Computed values

crystal, symmetry, system, measured, functional, remark, result
Sc4IrZn3, #123, "point defect V_Ir[0], 32 atoms per supercell", -, DFT (r2SCAN), -, mean outward shift of the defect site's first shell of neighbours 0.026 Å; largest shift of a host atom 0.031 Å
HfSn3O8, #8, "point defect V_Sn[0] (site 3 of 3), 36 atoms per supercell", -, DFT (r2SCAN), -, calculated gap between filled and empty levels 0.437 eV
Sr4PoS3, Pm-3m, -, -, SG4, -, hole mass (harmonic mean over directions) 0.365 m_e
NiCu4Al2, R3m, "(11-20) surface, 5.3 Å film", -, DFT-PBEsol, -, work function 4.3 eV
L12 CrNi3, Pm-3m, -, -, MS0, -, density of states within about 0.4 eV of the Fermi level 0.979 states/eV per atom; spin polarisation near the Fermi level 27.87 %; largest spin moment on one atom 2.499 μB
Ga3NP2(100) slab, #119, t_film = 5.5 Å, -, SCAN, -, electron affinity 4.7 eV
LaPtRhGe2(100) slab, #129, t_film = 6.4 Å, -, r2SCAN+SOC, -, density of states within about 0.2 eV of the Fermi level 0.717 states/eV per atom
Rb4Al3InGa2, #44, -, -, PET-OMat-S (machine-learned potential), -, transverse speed of sound in a polycrystal 1.921 km/s; elastic Debye temperature 197.0 K
InBiO2, R-3m, -, -, DFT-PBEsol, -, volume 17 Å³ per atom
Ba2LuTaO6, Fm-3m, -, a = 8.376 Å (diffraction), DFT (r2SCAN), -, lattice constant a 8.385 Å
Ga3Al2PSb4, #160, -, -, SevenNet-l3i5 (machine-learned potential), without LO-TO splitting, top optical phonon 320 cm⁻¹
CsBeF3(100) slab, #19, t_film = 9.6 Å, -, r2SCAN-L, -, calculated band gap 6.3 eV
CoIn8, P31m, "Mg substituting for In (next to 9 In), 1 in 24", -, vdW-DF2, -, density of states within about 0.4 eV of the Fermi level 0.568 states/eV per atom
HfTa2NbC4, R3m, -, -, DFT (LDA), -, calculated band gap 0.0 eV
AgHg2InS4, Cm, "(010) surface, 4.1 Å film", -, DFT (LDA), -, electron affinity 4.1 eV
Si3Ge2Sn, #8, -, -, hybrid DFT (HSE06), -, energy of formation 0.1 eV per atom
RuCu8Al3, #156, -, -, MACE-MPA-0 (machine-learned potential), -, energy of formation -0.2 eV per atom
CrTe2I, C2/m, -, -, rVV10, -, bulk modulus 25 GPa
Sn4S3SeTe4, Cm, -, -, DFT-PBEsol, -, density of states within about 0.4 eV of the Fermi level 0.395 states/eV per atom
In4GaAs5, I-4, "(100) surface, 14.2 Å film", -, DFT-PBEsol, -, ionization potential 4.7 eV
CaAu2AgAl2, P-3m1, "(11-20) surface, 8.9 Å film", -, hybrid DFT (HSE06), -, work function 4.1 eV
GeCu2O4, #70, "point defect W_Ge, on 1 of 4 sublattice sites", -, BEEF-vdW, -, net spin moment of the cell 0.001 μB; largest spin moment on one atom 0.472 μB
NiAgCu2Al6, #156, -, -, DFT-PBEsol, -, elastic constant C33 238.7 GPa; elastic constant C44 52.18 GPa; Poisson's ratio (Hill average) 0.295; longitudinal speed of sound in a polycrystal 6.136 km/s; transverse speed of sound in a polycrystal 3.307 km/s; elastic Debye temperature 446.7 K
Ag2AlTe3, #9, -, -, PET-OMat-S (machine-learned potential), -, bulk modulus 41 GPa